DFT results

Calculations on a two-dimensional (2D) nanosheet of Sb$_2$S$_3$ with DFT (PBE) yield a calculated band gap of 1.21 eV. With PET-OMat-S (machine-learned potential), we obtain for Hf$_2$ZrWN$_4$ (#65) a shear modulus (Hill average) of 103.0 GPa, a Young's modulus (Hill average) of 275.4 GPa, a Poisson's ratio (Hill average) of 0.337, a longitudinal speed of sound in a polycrystal of 5.774 km/s, a transverse speed of sound in a polycrystal of 2.863 km/s and an elastic Debye temperature of 425.5 K. With GFN1-xTB (tight binding), we obtain for In$_5$PAs$_4$ (#160) (+2.25% [11$\bar{2}$0]/[1$\bar{1}$00] shear strain) an energy relative to the unstrained cell of 0.743 meV/atom and a shear stress of 0.388 GPa. Calculations on Fe$_7$PtPd$_6$ (#123) (-0.75% (001) biaxial strain) with DFT (PBEsol) yield a density of states within about 0.4 eV of the Fermi level of 0.728 states/eV per atom, a spin polarisation near the Fermi level of -53.69 %, a largest spin moment on one atom of 2.881 μB, an energy relative to the unstrained cell of 1.369 meV/atom and a mean in-plane stress, positive in tension of -2.072 GPa. Calculations on TiMo$_2$NiGe$_8$ (#6) (-1% (010) biaxial strain) with DFT (PBE) yield a density of states within about 0.4 eV of the Fermi level of 0.359 states/eV per atom, an energy relative to the unstrained cell of 2.617 meV/atom and a mean in-plane stress, positive in tension of -2.438 GPa. With DFT (PBEsol), we obtain for MoTiN2 (C2) a mean distance from the Mo site to its 6 nearest neighbours of 2.164 Å. With CHGNet 0.3.0 (machine-learned potential), we obtain for TiWO5 (I4mm) a volume of 17.7 Å³/atom. Calculations on Rb3KCr2O5 (C2/c) with PBE+U yield a formation energy of -1.78 eV/atom. Calculations on Hg$_2$Zn$_2$SeTe$_3$ (#160) with DFT (PBE) yield a volume of 31.6 Å³/atom. Calculations on HgCd$_3$S$_2$Se$_2$ (#156) with Stillinger-Weber (force field) yield an elastic constant C44 of 29.07 GPa, a Poisson's ratio (Hill average) of 0.271, a longitudinal speed of sound in a polycrystal of 4.107 km/s, a transverse speed of sound in a polycrystal of 2.302 km/s and an elastic Debye temperature of 256.5 K. Calculations on δ-WN with DFT (PBE) yield a lowest optical phonon at the zone centre (negative if imaginary) of 452.5 cm⁻¹. Calculations on VCo$_2$Sn (#225) with PET-OMat-S (machine-learned potential) yield a volume of 13.6 Å³/atom. In experiments on it, the volume is 13.37 Å³/atom (diffraction). With PET-OMat-S (machine-learned potential), we obtain for NbAl$_{12}$ (#204) a lowest optical phonon at the zone centre (negative if imaginary) of 125.0 cm⁻¹. With DFT (PBE), we obtain for Ta$_3$NbAs$_3$P (#5) a shortest distance from As to its first shell of neighbours of 2.601 Å and a longest distance from As to its first shell of neighbours of 2.643 Å. With DFT (PBEsol), we obtain for GeC (#156) (-3% (0001) biaxial strain) a volume of 11.3 Å³/atom. Calculations on chalcopyrite BeGeAs$_2$ with PBE0@PBE yield a calculated band gap of 1.89 eV. Calculations on MgCdSn$_2$O$_6$ (#146) (+3.6% [11$\bar{2}$0]/[0001] shear strain) with PBE+D3(BJ) (remark: doubtful) yield a hole mass (harmonic mean over directions) of 2.253 m_e. With DFT (r2SCAN), we obtain for Au (#166) (remark: without LO-TO splitting) a highest zone-center phonon of 117 cm-1. Calculations on a two-dimensional (2D) nanosheet of SnGeSSe with HSEsol yield a calculated smallest direct gap of 1.646 eV. With DFT (PBE), we obtain for GePb$_2$C$_2$ (#160) a density of states within about 0.2 eV of the Fermi level of 0.367 states/eV per atom. Calculations on chalcostibite CuSbS$_2$ (#62) (-0.8% (001) biaxial strain) with DFT (PBE) yield an electron effective mass of 0.67 m_e. Calculations on Cd$_2$HgF$_6$ (#164) with HSE06@PBE yield a calculated band gap of 3.91 eV. With PET-OMat-S (machine-learned potential), we obtain for HfTi$_3$O$_8$ (#21) a volume of 12.3 Å³/atom. Calculations on α-Li$_3$AlH$_6$ (+3% [0001] uniaxial strain) with DFT (PBEsol) yield a static dielectric constant of 9.5.